compound, space group, measured, functional, cell volume per atom [Å³/atom]
TlSrF5, C2/c, -, r2SCAN+rVV10, 13.2
TaON, C2/m, volume = 13.51 Å³/atom (diffraction), r2SCAN+rVV10, 13.4
MgAuAs, No. 216, -, r²SCAN, 20.1
Dy3Y2Pd2Pb, I4cm, -, r²SCAN, 25.9
TlAcI, No. 164, -, vdW-DF-cx, 38.9
AcGaSi, No. 187, -, r²SCAN, 24.4
kyawthuite (BiSbO4), C2/c, "volume = 12.86 Å³/atom (293 K, diffraction)", optB86b-vdW, 13.2
KCuMn2O6, No. 162, -, r2SCAN+U, 13.7
YAg2, No. 139, -, r²SCAN, 21.2
TiNiAs, No. 216, -, r2SCAN+rVV10, 14.7
Sb2O3, Pccn, volume = 16.56 Å³/atom (diffraction), r²SCAN, 17.1
Y2AsO2, Cmce, -, r²SCAN, 19.0
Mo5B2Sb, No. 140, -, r2SCAN+rVV10, 13.8
orthorhombic VIr, -, volume = 13.67 Å³/atom (diffraction), r2SCAN+rVV10, 13.5
Hg7P4Cl6, No. 205, -, r2SCAN+rVV10, 24.7
Th2(CN2)N2, P-3m1, -, r²SCAN, 16.4
LiScBi, No. 194, -, PBE, 21.4
LaIr3Ga2, P6/mmm, -, r²SCAN, 17.7
Ba2Pd, No. 166, -, r2SCAN+rVV10, 44.7
Hf3In6Sn3B4, No. 164, -, r²SCAN, 19.5
Ti5Sn3, No. 193, volume = 19.13 Å³/atom (diffraction), r²SCAN, 19.0
Rh3Sn3Ge4, Im-3m, -, r²SCAN, 18.2
Ti5(CN2)N5, No. 47, -, r²SCAN, 12.0
TaV2B6, No. 191, -, r²SCAN, 8.3
BeCrO4, No. 82, -, r2SCAN+rVV10, 13.6
Cs2LiScCl6, No. 164, Cs2LiScCl6 (R-3m): volume = 27.66 Å³/atom (diffraction), r2SCAN+rVV10, 27.4
LaCuC, No. 131, -, r²SCAN, 18.1
NaMgAlF6, No. 188, -, r²SCAN, 12.1
Rh2BeSi, No. 225, -, r²SCAN, 11.5
ThPt3Al2, No. 191, -, r2SCAN+rVV10, 17.7
V2Au6AlC, No. 10, -, r²SCAN, 15.3
Th2Pd2In, No. 127, -, r²SCAN, 24.0